DFT results

formula, space group, system, functional, remark, result, measured
NiBe2Al, Fm-3m, -, DFT-PBE, -, total magnetic moment per atom 0.00 μ_B/atom, -
LiMnF4, P21212, -, r²SCAN+U, -, atomic volume 10.7 A^3/atom, -
ordered Ta1.5Nb0.5Te, Pmma, -, r²SCAN+rVV10, -, volumetric mass density 11.45 g/cm3; energy relative to competing phases 8 meV/atom; cohesive energy 6.43 eV per atom; N(EF) 0.80 per eV per atom, -
YRh6SnB2, Fm-3m, -, DFT-r2SCAN, -, volumetric mass density 9.90 g/cm3; cohesive energy 5.85 eV per atom; N(EF) 0.64 per eV per atom, -
Mn2GeSe4, Pnma, -, DFT-r2SCAN, -, total magnetic moment per atom 0.00 μ_B/atom, -
TlAg3Te2, Pmmn, -, DFT-PBE, -, total magnetic moment per atom 0.00 μ_B/atom, -
B2O3, I-42d, -, DFT-HSE06, -, calculated electronic band gap 7.44 eV, B2O3 (phase not stated): band gap 9.0 eV
WOs2Be, Fm-3m, -, DFT-r2SCAN, -, volumetric mass density 17.66 g/cm3; energy relative to competing phases 84 meV/atom; cohesive energy 7.10 eV per atom; N(EF) 0.12 per eV per atom, -
βII-Li2ZnSiO4, -, -, DFT-PBE, -, total magnetic moment per atom 0.00 μ_B/atom, -
U3SiB4, Pmmm, -, DFT-r2SCAN, -, atomic volume 12.9 A^3/atom, -
K2TiO3, Cmc21, -, DFT-r2SCAN, -, volumetric mass density 2.53 g/cm3; cohesive energy 5.11 eV per atom, K2TiO3 (Cmcm): density 3.1 g/cm³
elpasolite Cs2KScCl6, Fm-3m, -, r²SCAN+rVV10, -, total magnetic moment per atom 0.00 μ_B/atom, -
AgF2, I4/mcm, -, DFT-r2SCAN, -, ΔEf -1.31 eV per atom, "AgF2 (Pbca): formation enthalpy -1.244 eV per atom (at 298 K, from a thermochemical table)"
RbTaS3, Pna21, -, DFT-r2SCAN, -, total magnetic moment per atom 0.00 μ_B/atom, -
Rb2MoF6, P-3m1, -, r²SCAN+U, the magnetic order is undecided, total magnetic moment per atom 0.22 μ_B/atom, -
rhombohedral CrCl3, -, -, DFT-HSE06, -, Heyd–Scuseria–Ernzerhof (HSE06) energy gap Eg 3.88 eV, "optical gap 1.76 eV (single crystal, low-temperature absorbance)"
Mg(OH)2·2H2O, I-4m2, -, r²SCAN+D3, -, calculated electronic band gap 5.64 eV, -
W2OsB2, Immm, -, DFT-r2SCAN, -, total magnetic moment per atom 0.00 μ_B/atom, -
Ta2S3, P-31m, -, DFT-r2SCAN, -, volumetric mass density 8.45 g/cm3; cohesive energy 6.14 eV per atom; N(EF) 0.25 per eV per atom, -
Mn8Ir9Ga2, P4mm, -, DFT-r2SCAN, -, maximum local magnetic moment 3.80 μ_B; saturation magnetization 0.00 T; abs((N_↑ − N_↓)/(N_↑ + N_↓)) at EF 0.0 %; magnetic energy difference ΔE = E_other − EFM (lowest-energy other order) -78.6 meV per magnetic atom, -
CsCuThTe3, Cmcm, -, DD-r²SCANH with spin-orbit coupling, -, calculated electronic band gap 1.96 eV, -
Y2CuO4, Cmce, "double counting: following, kelvin: 600", "PBEsol+DMFT at 600 K, paramagnetic", -, largest dynamically screened local magnetic moment along a single axis in the paramagnetic phase (DMFT) 0.8 μ_B; largest single-axis instantaneous local moment from dynamical mean-field theory 0.92 μ_B, -
Li2CdGe, P4/nmm, -, DFT-r2SCAN, -, compression modulus 47 GPa, -
FeCrVO7, Pm, -, DFT-PBE, -, maximum local magnetic moment 3.35 μ_B; saturation magnetization 0.00 T; magnetic energy difference ΔE = E_other − EFM (lowest-energy other order) -48.8 meV per magnetic atom, -